{"compound": "monoclinic ordered Al0.125In0.25Ga0.625As0.875Sb0.125", "space_group": "Pm, #6", "method": "HSE06 hybrid DFT", "remark": "doubtful: it includes the strain energy of another functional's geometry", "mixing energy relative to In3Ga5As7Sb and Al3Ga5As7Sb in the Pm structure [meV per atom]": 9.423}
{"compound": "Sr2SnO2S2", "space_group": "C2/m", "system": "(010) surface, 7.6 Å film", "method": "MACE-MPA-0 (machine-learned potential)", "surface energy per unit area [J m-2]": 0.64}
{"compound": "orthorhombic GdY2Ag3In3", "space_group": "Amm2, #38", "method": "DFT (PBEsol)", "crystal density [g/cm^3]": 8.189, "mean nearest-neighbour distance [Å]": 2.910, "lattice parameter a [Å]": 4.008, "lattice parameter b [Å]": 13.26, "lattice constant c [Å]": 7.653, "mean Gd–neighbor distance (11 nearest neighbors) [Å]": 3.227}
{"compound": "tetragonal AgGaS2", "system": "palladium incorporated on the silver sublattice, 25% Pd doping", "method": "r2SCAN meta-GGA", "calculated HOMO-LUMO energy gap ΔE_HL [eV]": 0.330}
{"compound": "orthorhombic ordered In0.6Ga0.4As0.6Sb0.4", "space_group": "F222, #22", "method": "r2SCAN meta-GGA", "lattice parameter a [Å]": 6.115, "lattice parameter b [Å]": 6.115, "lattice constant c [Å]": 30.71, "crystal density [g/cm^3]": 5.508, "mean nearest-neighbour distance [Å]": 2.615, "mean As–neighbor distance (4 nearest neighbors) [Å]": 2.613}
{"compound": "cubic Ti2NbIn (110)", "space_group": "Fm-3m, #225", "system": "4.6 Å thin film", "method": "DFT (PBEsol)", "E_vac − E_F [eV]": 4.42}
{"compound": "orthorhombic Fe4Co5Al3", "space_group": "Imm2, #44", "method": "DFT (PBEsol)", "DOS within ~0.4 eV of E_F [states/eV per atom]": 0.515, "degree of spin polarisation around E_F [%]": 4.49, "polycrystalline shear modulus in the Voigt-Reuss-Hill approximation [GPa]": 103.2, "Hill-averaged Young's modulus [GPa]": 266.2, "highest zone-center phonon frequency of the computed cell [cm⁻¹]": 379.3, "max. atomic spin moment m_s [μ_B]": 2.662}
{"compound": "Pd4Au3", "space_group": "Immm", "system": "(010) surface, 3.9 Å film", "method": "r2SCAN meta-GGA", "E_vac − E_F [eV]": 5.18}
{"compound": "tetragonal Zr4Au3In", "space_group": "P4/mmm, #123", "system": "neutral zirconium antisite on the indium site, 32-atom supercell, referenced to the pure elements", "method": "PET-MAD-S 1.6 (machine-learned potential)", "E_f [eV]": 1.10}
{"compound": "orthorhombic Pt10LiPdAg4", "space_group": "Cmmm, #65", "method": "r2SCAN meta-GGA", "V/N [Å³/atom]": 15.5}
{"compound": "Ba2Pb6Se5S3", "space_group": "I4/mmm", "method": "SevenNet-0 (machine-learned potential)", "highest zone-center phonon frequency of the computed cell [cm⁻¹]": 181.7}
{"compound": "monoclinic ordered SiSe0.5S0.5", "space_group": "C2, #5", "method": "RPA@r²SCAN", "mixing energy relative to SiS and SiSe in the C2/m structure [meV per atom]": 1.327}
{"compound": "tetragonal Ca2Pt2Pd2P3", "space_group": "I-4m2, #119", "method": "PET-MAD-S 1.6 (machine-learned potential)", "polycrystalline shear modulus in the Voigt-Reuss-Hill approximation [GPa]": 39.43, "Hill-averaged Young's modulus [GPa]": 106.3, "elastic tensor component C11 [GPa]": 185.9, "elastic tensor component C12 [GPa]": 80.93, "elastic tensor component C13 [GPa]": 74.03, "elastic tensor component C33 [GPa]": 218.6}
{"compound": "cubic Sr2TiAlO6", "space_group": "Fm-3m, #225", "system": "neutral strontium monovacancy, supercell size: 40 atoms", "method": "r2SCAN meta-GGA", "mean radial shift ⟨Δr⟩ of the defect's first neighbours (negative if inward) [Å]": 0.055, "maximum host-atom displacement Δr_max [Å]": 0.093}
{"compound": "monoclinic Ba2ZnO3", "space_group": "C2/c, #15", "system": "cobalt incorporated on the zinc sublattice, 1-in-4 replacement", "method": "DFT (PBEsol)", "substitution energy [eV]": 1.71}
{"compound": "tetragonal ordered In0.5Al0.5P", "space_group": "I-42d, #122", "system": "cadmium incorporated on the indium sublattice, 1-in-8 replacement", "method": "HSE06 hybrid DFT", "remark": "doubtful: it includes the strain energy of another functional's geometry", "substitution energy [eV]": 1.64}
{"compound": "Hf2Ti2VSe10", "system": "arsenic incorporated on the selenium sublattice (next to 1 Hf and 2 Ti) in a sheet, 5% As doping", "method": "DFT (PBEsol)", "vertical height h between the lowest and highest atoms [Å]": 3.269, "average distance from the impurity site to the 3 nearest atoms [Å]": 2.579, "relative variation of the area per atom [%]": -0.568}
{"compound": "trigonal Pt2In3", "space_group": "P-3m1, #164", "system": "arsenic incorporated on the platinum sublattice, 1-in-12 replacement", "method": "r2SCAN meta-GGA", "remark": "doubtful", "substitution energy [eV]": 2.15}
{"compound": "cubic ZrN", "system": "rhenium incorporated on the zirconium sublattice, 1-in-16 replacement", "method": "r2SCAN meta-GGA", "lattice parameter a [Å]": 4.567, "average distance from the impurity site to the 6 nearest atoms [Å]": 2.282, "change in average atomic volume [%]": -1.259}
{"compound": "tetragonal Sc4Ru3In", "space_group": "P4/mmm, #123", "system": "neutral ruthenium monovacancy (site 2 of 3), 32-atom supercell, referenced to the pure elements", "method": "DFT (PBEsol)", "E_f [eV]": 0.96}
{"compound": "triclinic Cs2H2SSe", "space_group": "P-1, #2", "method": "r2SCAN meta-GGA", "median optical transition energy E_med [eV]": 8.255}
{"compound": "orthorhombic Ta5Si3", "space_group": "Fmmm, #69", "system": "chromium incorporated on the silicon sublattice (9-fold site), 1-in-12 replacement", "method": "mBEEF", "remark": "doubtful: it includes the strain energy of another functional's geometry", "substitution energy [eV]": 3.08}
{"compound": "tetragonal Co2B", "space_group": "I4/mcm, #140", "system": "iridium incorporated on the cobalt sublattice, 1-in-16 replacement", "method": "BEEF-vdW", "DOS within ~0.4 eV of E_F [states/eV per atom]": 0.990, "degree of spin polarisation around E_F [%]": -47.71, "net μ_spin per cell [μ_B]": 14.43, "max. atomic spin moment m_s [μ_B]": 1.201}
{"compound": "monoclinic PtSeTe", "space_group": "C2/m, #12", "system": "bromine incorporated on the tellurium sublattice, 1-in-12 replacement", "method": "HSE06 hybrid DFT", "remark": "doubtful: it includes the strain energy of another functional's geometry", "substitution energy [eV]": 0.46}
{"compound": "triclinic SiO2", "space_group": "P1, #1", "system": "niobium incorporated on the silicon sublattice (site 2 of 4), 5% Nb doping", "method": "DD-RSH-CAM", "calculated HOMO-LUMO energy gap ΔE_HL [eV]": 6.919, "net μ_spin per cell [μ_B]": 1}
{"compound": "monoclinic HfSe3", "space_group": "P21/m, #11", "observed": "a = 5.379 Å (295 K, powder X-ray diffraction, on the paper's own axes)", "method": "r²SCAN+rVV10", "lattice parameter a [Å]": 5.403, "lattice parameter b [Å]": 3.725, "lattice constant c [Å]": 9.463}
{"compound": "tetragonal Mo2IrNiGe2", "space_group": "P-4m2, #115", "method": "DFT (PBEsol)", "DOS within ~0.2 eV of E_F [states/eV per atom]": 1.101}
{"compound": "CaTiP2O8", "space_group": "C2/m", "system": "neutral P vacancy, 36-atom cell", "method": "MGGAC", "net μ_spin per cell [μ_B]": 1.005, "max. atomic spin moment m_s [μ_B]": 0.358}
{"compound": "tetragonal TiTe4", "space_group": "P4/mcc, #124", "method": "DFT-LDA", "remark": "doubtful: it includes the strain energy of another functional's geometry", "formation energy from the elements [eV atom⁻¹]": -0.42}
{"compound": "orthorhombic Ca2Pd5PtAl4", "space_group": "Cmmm, #65", "method": "HSEsol", "remark": "doubtful", "DOS within ~0.4 eV of E_F [states/eV per atom]": 0.204}
{"compound": "Hf3S4Te2", "space_group": "P3m1", "system": "neutral Hf vacancy (site 2 of 3), 36-atom cell", "method": "r²SCAN+D3(BJ)", "remark": "doubtful: the cell, or its vacuum, may be too small for this result", "mean radial shift ⟨Δr⟩ of the defect's first neighbours (negative if inward) [Å]": 0.345, "maximum host-atom displacement Δr_max [Å]": 1.327}
{"compound": "RuNi4Ga5", "space_group": "P4/mmm", "system": "(110) surface, 8.3 Å film", "method": "r²SCAN-L", "DOS within ~0.2 eV of E_F [states/eV per atom]": 0.588}